Simulation summary

| Crystal | Symmetry | measured | Method | Remark | Result |
|---|---|---|---|---|---|
| Cu2Mg(PO4)2 | P1, No. 1 | - | r2SCAN+U | - | maximum local magnetic moment 0.76 Bohr magnetons; magnetization 0.00 T; FM stabilisation energy against the most favourable competing order -4 meV per magnetic atom |
| TiCrC2 | R-3m, No. 166 | - | r2SCAN | the magnetic order is undecided | maximum local magnetic moment 1.77 Bohr magnetons; magnetization 0.55 T; magnitude of the spin polarisation of the Fermi-level density of states 70 %; FM stabilisation energy against the most favourable competing order 1 meV per magnetic atom |
| LaMn3Cr4O12 | Im-3 | - | r2SCAN+U | - | maximum local magnetic moment 3.39 Bohr magnetons; magnetization 0.00 T; FM stabilisation energy against the most favourable competing order -2 meV per magnetic atom |
| Nb3Co2Si | Fd-3m, No. 227 | - | r2SCAN | - | maximum local magnetic moment 1.22 Bohr magnetons; magnetization 0.32 T; magnitude of the spin polarisation of the Fermi-level density of states 22 %; FM stabilisation energy against the most favourable competing order 10 meV per magnetic atom |
| layered LiCrO2 | R-3m | ordered moment 2.68 μB (for Cr, give or take 0.13) | HSE06 | - | maximum local magnetic moment 2.43 Bohr magnetons; magnetization 0.00 T; FM stabilisation energy against the most favourable competing order -49 meV per magnetic atom |
| V5Se2S6 | C2/m, No. 12 | - | r2SCAN | - | maximum local magnetic moment 1.80 Bohr magnetons; magnetization 0.44 T; FM stabilisation energy against the most favourable competing order 6 meV per magnetic atom |
| Na2CoGaO4 | Pc, No. 7 | - | HSE06 | - | maximum local magnetic moment 2.93 Bohr magnetons; magnetization 0.00 T; FM stabilisation energy against the most favourable competing order -2 meV per magnetic atom |
| PdCrTe4 | P2/m, No. 10 | - | r2SCAN+rVV10 | - | maximum local magnetic moment 3.02 Bohr magnetons; magnetization 0.00 T; magnitude of the spin polarisation of the Fermi-level density of states 0.00 %; FM stabilisation energy against the most favourable competing order -23.5 meV per magnetic atom |
| Ni2Rh7 | P-31m, No. 162 | - | r2SCAN | - | maximum local magnetic moment 1.01 Bohr magnetons; magnetization 0.00 T; magnitude of the spin polarisation of the Fermi-level density of states 0.00 %; FM stabilisation energy against the most favourable competing order -13 meV per magnetic atom |
| Ti5NiSb3 | P63/mcm, No. 193 | - | r2SCAN | the magnetic order is undecided | maximum local magnetic moment 0.19 Bohr magnetons; magnetization 0.00 T; magnitude of the spin polarisation of the Fermi-level density of states 0.00 %; FM stabilisation energy against the most favourable competing order 0.0 meV per magnetic atom |
| RbCuMnSe2 | I-4m2, No. 119 | - | r2SCAN | - | maximum local magnetic moment 4.10 Bohr magnetons; magnetization 0.00 T; FM stabilisation energy against the most favourable competing order -123 meV per magnetic atom |
| ScMn2Al5 | I4/mmm | - | r2SCAN | - | maximum local magnetic moment 3.10 Bohr magnetons; magnetization 0.00 T; magnitude of the spin polarisation of the Fermi-level density of states 0.00 %; FM stabilisation energy against the most favourable competing order -13 meV per magnetic atom |
| Fe4Zn | Fmmm, No. 69 | - | r2SCAN | the magnetic order is undecided | maximum local magnetic moment 2.79 Bohr magnetons; magnetization 2.04 T; magnitude of the spin polarisation of the Fermi-level density of states 41 %; FM stabilisation energy against the most favourable competing order 3 meV per magnetic atom |
| Ti4O5 | I4/m, No. 87 | - | r2SCAN+U | - | maximum local magnetic moment 0.88 Bohr magnetons; magnetization 0.00 T; FM stabilisation energy against the most favourable competing order -221 meV per magnetic atom |
| FeCo4Ga | C2/m, No. 12 | - | r2SCAN | - | maximum local magnetic moment 3.01 Bohr magnetons; magnetization 1.67 T; magnitude of the spin polarisation of the Fermi-level density of states 57 %; FM stabilisation energy against the most favourable competing order 52 meV per magnetic atom |
| NaGdO2 | I41/amd, No. 141 | - | r2SCAN | - | maximum local magnetic moment 6.86 Bohr magnetons; magnetization 0.00 T; FM stabilisation energy against the most favourable competing order -6 meV per magnetic atom |
| Li2RuO3 | C2/m | - | r2SCAN | the magnetic order is undecided | maximum local magnetic moment 0.58 Bohr magnetons; magnetization 0.00 T; magnitude of the spin polarisation of the Fermi-level density of states 0.00 %; FM stabilisation energy against the most favourable competing order -1 meV per magnetic atom |
| Na6Cu9(PO4)8 | P-1, No. 2 | - | r2SCAN+U | the magnetic order is undecided | maximum local magnetic moment 0.74 Bohr magnetons; magnetization 0.02 T; FM stabilisation energy against the most favourable competing order -6 meV per magnetic atom |
| Cs3CoCl5 | Pnma, No. 62 | Cs3CoCl5 (tetragonal, I4/mcm): ordered moment 3.2 μB (for Co, neutron diffraction) | r2SCAN+U+rVV10 | the magnetic order is undecided | maximum local magnetic moment 2.57 Bohr magnetons; magnetization 0.00 T; FM stabilisation energy against the most favourable competing order 0.0 meV per magnetic atom |
| MnZnGe | Cmcm | - | r2SCAN | - | maximum local magnetic moment 3.77 Bohr magnetons; magnetization 0.00 T; magnitude of the spin polarisation of the Fermi-level density of states 0.00 %; FM stabilisation energy against the most favourable competing order -37 meV per magnetic atom |
| ZrCrAs2 | P-3m1, No. 164 | - | r2SCAN | - | maximum local magnetic moment 3.01 Bohr magnetons; magnetization 0.00 T; magnitude of the spin polarisation of the Fermi-level density of states 0.00 %; FM stabilisation energy against the most favourable competing order -18 meV per magnetic atom |
| CoO2 | I4/m, No. 87 | - | r2SCAN | - | maximum local magnetic moment 0.66 Bohr magnetons; magnetization 0.00 T; FM stabilisation energy against the most favourable competing order -3 meV per magnetic atom |
| Li2MnH4 | Cmmm, No. 65 | - | r2SCANh | - | maximum local magnetic moment 3.64 Bohr magnetons; magnetization 0.00 T |
| Ti2Ni | Fd-3m, No. 227 | - | r2SCAN | the magnetic order is undecided | maximum local magnetic moment 0.10 Bohr magnetons; magnetization 0.07 T; magnitude of the spin polarisation of the Fermi-level density of states 15 %; FM stabilisation energy against the most favourable competing order 1 meV per magnetic atom |
| TiNiB3 | Cmcm | - | r2SCAN | the magnetic order is undecided | maximum local magnetic moment 0.23 Bohr magnetons; magnetization 0.09 T; magnitude of the spin polarisation of the Fermi-level density of states 20 %; FM stabilisation energy against the most favourable competing order 1 meV per magnetic atom |
| ZnNi3B4O10 | P1, No. 1 | - | r2SCAN+U | - | maximum local magnetic moment 1.72 Bohr magnetons; magnetization 0.00 T; FM stabilisation energy against the most favourable competing order -3 meV per magnetic atom |
| Pr5Sn3 | P63/mcm, No. 193 | - | r2SCAN | 4f moments left out; the magnetic order is undecided | maximum local magnetic moment 0.08 Bohr magnetons; magnetization 0.03 T; magnitude of the spin polarisation of the Fermi-level density of states 9 %; FM stabilisation energy against the most favourable competing order 0.0 meV per magnetic atom |
| BaSrFe4O8 | P-31m | - | r2SCAN+U | - | maximum local magnetic moment 3.65 Bohr magnetons; magnetization 0.00 T; FM stabilisation energy against the most favourable competing order -322 meV per magnetic atom |
| Ba3Mn2O8 | R-3m, No. 166 | - | r2SCAN | - | maximum local magnetic moment 1.44 Bohr magnetons; magnetization 0.00 T; FM stabilisation energy against the most favourable competing order -3 meV per magnetic atom |
| Sc3Al | P63/mmc, No. 194 | - | r2SCAN | - | maximum local magnetic moment 0.38 Bohr magnetons; magnetization 0.22 T; magnitude of the spin polarisation of the Fermi-level density of states 51 %; FM stabilisation energy against the most favourable competing order 7 meV per magnetic atom |
| MgV4O8 | Imm2 | - | r2SCAN+U | - | maximum local magnetic moment 1.39 Bohr magnetons; magnetization 0.00 T; FM stabilisation energy against the most favourable competing order -9 meV per magnetic atom |
| Mg2VF6 | P42/mnm, No. 136 | - | r2SCAN+U | the magnetic order is undecided | maximum local magnetic moment 2.28 Bohr magnetons; magnetization 0.34 T; FM stabilisation energy against the most favourable competing order 0.0 meV per magnetic atom |